Calculated properties

Crystal, Space group, System, Theory, Remark, Result, lab value
Cd2SSe, P3m1, -3.6% biaxial strain in the (0001) plane, PBE0, -, computed bandgap energy 2.0 eV, -
weberite-type Na2NiAlF7, -, -, r2SCAN, -, net magnetization 0.0 Bohr magnetons per atom, "saturation moment per atom 0.0136 μB (spontaneous moment, extrapolated to 0 K, magnetisation)"
SrCaHf2O6, P4/mmm, -, HSE06, -, computed bandgap energy 5.3 eV, -
NaSb, F-43m, -, PBE, -, volume per atom 43 Å^3/atom, NaSb (P21/c): volume 29.80 Å³/atom (diffraction)
FeGeSi, Ima2, -, PBE, -, length of lattice vector a 4.852 Å; length of lattice vector b 5.747 Å; length of lattice vector c 5.738 Å; density ρ 6.499 g cm⁻³; average nearest-neighbour interatomic distance 2.455 Å; d_min(Ge–first shell) 2.490 Å, -
In4P3As, Amm2, uniaxially strained by +2% along [001], PBEsol, -, maximum first-shell bond length around arsenic 2.617 Å; average transverse strain -0.697 %, -
tetragonal LaC2, I4/mmm, -, r2SCAN, -, "near-Fermi-level density of states (DOS, window half-width ≈ 0.2 eV) 0.327 states/eV per atom; avg. Fermi velocity v_F 7.546 10⁵ m/s", -
tetragonal gamma-LiAlO2, -, biaxially strained by +1.6% in the (001) plane, PBE0@PBE, -, computed minimum vertical band gap 7.081 eV, -
InAlO3, R3c, -, rSCAN, -, computed bandgap energy 2.9 eV, -
NaCuInS3, Imm2, -, PBEsol+D3(BJ), doubtful: it includes the strain energy of another functional's geometry, enthalpy of formation -0.5 eV atom⁻¹, -
CsB2C6, Amm2, -, LDA, "doubtful: the k-mesh, or the interpolation on it, may be too coarse", "near-Fermi-level density of states (DOS, window half-width ≈ 0.2 eV) 0.233 states/eV per atom", -
Ga4TeSe2S, P3m1, "P3m1 ordered phase, 12% dissimilar pairs", LDA, -, computed bandgap energy 0.3 eV, -
HfSnSe4, -, sheet, HSE06, doubtful: the gap is so narrow that the bands may be crossed or inverted, computed bandgap energy 0.1 eV, -
Zr10SiAsSb6, P-31m, +1% uniaxial strain along [0001], SevenNet-0 (machine-learned potential), -, strain energy E_s 0.461 meV/atom; uniaxial stress (tension positive) 0.660 GPa, -
Ir2P, Fm-3m, -, PBE, -, bulk elastic modulus 282 GPa, "bulk modulus 306 GPa (cubic anti-fluorite (CaF2-type), 300 K, synchrotron powder XRD in diamond anvil cell)"
In5P2As3, Imm2, -, WC, -, enthalpy of formation -0.2 eV atom⁻¹, -